formula; symmetry; system; theory; remark; result; measured
HfSe2 (hafnium diselenide); -; 2D form; HSEsol; -; valence band maximum below the vacuum level 6.2 eV; -
Cu5Ir; R-3m; at a pressure of 3 GPa; MACE-MPA-0 (machine-learned potential); -; volume 13 Å^3/atom; -
AlGa2Sb3; Imm2; ε_[100] = +3%, uniaxial; DFT (PBE); -; volume 31 Å^3/atom; -
AlGa3SbP3; R3m; -; DFT (r2SCAN); without LO-TO splitting; ω_max(Γ) 406 cm⁻¹; -
Cu2PtCo; Pmmm; -; revPBE; -; total magnetic moment per atom 0.5 μ_B/atom; -
LiZnPO4 (lithium zinc phosphate); I-4; ε_[001] = -1%, uniaxial; PET-OMat-S (machine-learned potential); -; volume 12 Å^3/atom; unstrained LiZnPO4 (Cc): volume = 11.97 Å³/atom (diffraction)
LiPS2; P-3m1; -; DFT (PBEsol); -; formation enthalpy -0.5 eV/atom; -
NbAl; P4/mmm; using the AlMn cell parameters; WC; doubtful; average Fermi velocity 6.700 10⁵ m/s; -